Simulation summary

Q: What does r2SCAN give for V2Nb3Ta2C7 [R3m] (ε_[0001] = -2%, uniaxial)?
A: The DOS within ~0.4 eV of E_F is 0.399 states/eV per atom, the elastic strain energy is 5.620 meV per atom and the σ (uniaxial, tension positive) is -8.736 GPa.

Task: estimate the r2SCAN result for W2GeSi3 [C2/m] (ε_[100] = +1.5%, uniaxial).
Answer: DOS within ~0.4 eV of E_F 0.132 states/eV per atom

Q: What does PBEsol give for Cr3Hf2ZrN6 [Amm2]?
A: The DOS within ~0.4 eV of E_F is 0.340 states/eV per atom, the spin polarization near E_F is 5.99 % and the highest spin moment of any atom is 2.549 μB.

Q: What does LDA give for LiNb2O5 [Cmcm] (using the LiV2O5 cell parameters)?
A: The DOS within ~0.4 eV of E_F is 0.236 states/eV per atom.

Q: What does PBEsol give for Ga5Al5C6As2 [P3m1] (+1% biaxial strain in the (0001) plane, other dimensions held)?
A: The DOS within ~0.4 eV of E_F is 0.107 states/eV per atom and the average in-plane stress (σ_xx + σ_yy)/2 (tensile > 0) is 3.021 GPa.

Q: What does r2SCAN+rVV10 give for In3O4 [Fd-3m]?
A: The DOS within ~0.4 eV of E_F is 0.172 states/eV per atom.

Q: What does PBE+D3(BJ) give for InB5N6 [P-6m2] (remark: doubtful)?
A: The DOS within ~0.4 eV of E_F is 0.078 states/eV per atom.

Task: estimate the LDA result for CaSnZnO3 [P4mm].
Answer: DOS within ~0.4 eV of E_F 0.050 states/eV per atom

Q: What does LDA give for Tm4MgHgS8 [F-43m] (using the Tm4CdHgS8 cell parameters) (remark: doubtful)?
A: The DOS within ~0.4 eV of E_F is 2.091 states/eV per atom and the spin polarization near E_F is -90.68 %.

Task: estimate the PBE+D3(BJ) result for HfVS4 [C2/m] (AFM, alternating (001) planes) (remark: doubtful).
Answer: DOS within ~0.4 eV of E_F 0.553 states/eV per atom

Task: estimate the PBEsol result for YInSnMoS8 [I-4m2] (at 1.5 GPa) (remark: doubtful).
Answer: DOS within ~0.4 eV of E_F 0.179 states/eV per atom

Task: estimate the WC result for Fe3Se4 (triiron tetraselenide) [C2/m] (magnetic ordering: ferromagnetic).
Answer: DOS within ~0.4 eV of E_F 0.874 states/eV per atom, spin polarization near E_F -19.42 % and highest spin moment of any atom 1.125 μB
In experiments on Fe3Se4 (monoclinic Cr3S4 type, C2/m), the ordered moment is 2.89 μB (powder, for Fe, 4.2 K, neutron diffraction).

Task: estimate the WC result for WHf3O8 [Cmmm] (remark: doubtful: the average over energy may be far from the value at the Fermi level itself, and can even change the other way).
Answer: DOS within ~0.4 eV of E_F 0.505 states/eV per atom

Q: What does GFN1-xTB (tight binding) give for MgTi2O4 [Fd-3m] (at 5 GPa)?
A: The DOS within ~0.4 eV of E_F is 0.898 states/eV per atom.

Task: estimate the r2SCAN result for Ru2IrNiSi8 [P2/m] (+1% (001) biaxial strain).
Answer: DOS within ~0.4 eV of E_F 0.398 states/eV per atom, elastic strain energy 1.350 meV per atom and average in-plane stress (σ_xx + σ_yy)/2 (tensile > 0) 1.699 GPa

Task: estimate the PBE+D3(BJ) result for TaW3S7Se [P3m1] (-3% (0001) biaxial strain).
Answer: DOS within ~0.4 eV of E_F 0.183 states/eV per atom, elastic strain energy 31.19 meV per atom and average in-plane stress (σ_xx + σ_yy)/2 (tensile > 0) -9.491 GPa

Task: estimate the PBE result for Au5Ag6Sn3 [P3m1].
Answer: DOS within ~0.4 eV of E_F 0.349 states/eV per atom

Task: estimate the PBE result for WFeCo2P2 [Pmc21] (-1.5% (001) biaxial strain).
Answer: DOS within ~0.4 eV of E_F 0.726 states/eV per atom, spin polarization near E_F -10.86 %, highest spin moment of any atom 1.982 μB and average in-plane stress (σ_xx + σ_yy)/2 (tensile > 0) -5.749 GPa

Task: estimate the PBE+D3(BJ) result for NbSSe [P-6m2] (-0.75% (0001) biaxial strain) (remark: doubtful).
Answer: DOS within ~0.4 eV of E_F 0.689 states/eV per atom

Q: What does LDA give for Ti3W3Al2C4 [P3m1]?
A: The DOS within ~0.4 eV of E_F is 0.378 states/eV per atom.

Q: What does PBE give for MgCd2Mn3Te6 [P4/mmm] (at 3 GPa)?
A: The DOS within ~0.4 eV of E_F is 0.384 states/eV per atom, the spin polarization near E_F is -7.53 % and the highest spin moment of any atom is 4.228 μB.

Task: estimate the LDA result for Mn3AlC [Pm-3m] (AFM, alternating (111) planes).
Answer: DOS within ~0.4 eV of E_F 0.875 states/eV per atom and highest spin moment of any atom 1.733 μB
In experiments on Mn3AlC (perovskite type, Pm-3m), the ordered moment is 1.25 μB (for Mn).

Q: What does PBE give for BaSb2 [Pa-3]?
A: The DOS within ~0.4 eV of E_F is 1.311 states/eV per atom and the total-energy difference E − E_P21/m is 472.9 meV per atom.

Q: What does PBEsol give for HfV3O8 [Pmmm] (using the TiV3O8 cell parameters)?
A: The DOS within ~0.4 eV of E_F is 0.499 states/eV per atom, the spin polarization near E_F is 82.52 % and the highest spin moment of any atom is 1.057 μB.